Calculated properties

Calculations on LaRuGe3 (I4mm, #107) with PET-OMAD-S (machine-learned potential) yield an average volume per atom of 19.4 A^3/atom.

Calculations on Cu2ZnSiS2Se2 (Fmm2, #42) (at 8 GPa) with DFT-PBEsol yield an average volume per atom of 17.7 A^3/atom.

Calculations on CO2 (P42/mnm, #136) with optB88-vdW yield an average volume per atom of 13.7 A^3/atom. Experiment gives CO2 (Pa-3) a volume of 14.82 Å³/atom (150 K, diffraction).

Calculations on Cs2SnF6 (Fm-3m, #225) with SevenNet-l3i5 (machine-learned potential) yield an average volume per atom of 22.7 A^3/atom.

With PBEsol+D3(BJ), we obtain for BaZnPbGa2 (Imm2, #44) an average volume per atom of 23.2 A^3/atom.

Calculations on MgCN2 (R-3m, #166) with DFT-PBEsol yield an average volume per atom of 10.9 A^3/atom.

Calculations on Si4CGe3 (P3m1, #156) with GFN1-xTB (tight binding) yield an average volume per atom of 19.9 A^3/atom.

With rVV10, we obtain for C6H2F4O2 (P21/c, #14) (at 2 GPa) an average volume per atom of 9.5 A^3/atom.

Calculations on BaCaBiBr (R-3m, #166) with DFT (r2SCAN) yield an average volume per atom of 39.8 A^3/atom.

Calculations on K4Na2SbBi (P-6m2) (-3.6% uniaxial strain along [1-100]) with DFT-PBEsol yield an average volume per atom of 36.8 A^3/atom.

Calculations on HfCo4Zn2Ge (P4/mmm, #123) with vdW-DF2 yield an average volume per atom of 13.6 A^3/atom.

With DFT (r2SCAN), we obtain for Y2Nb2CSi2 (C2/m, #12) an average volume per atom of 18.8 A^3/atom.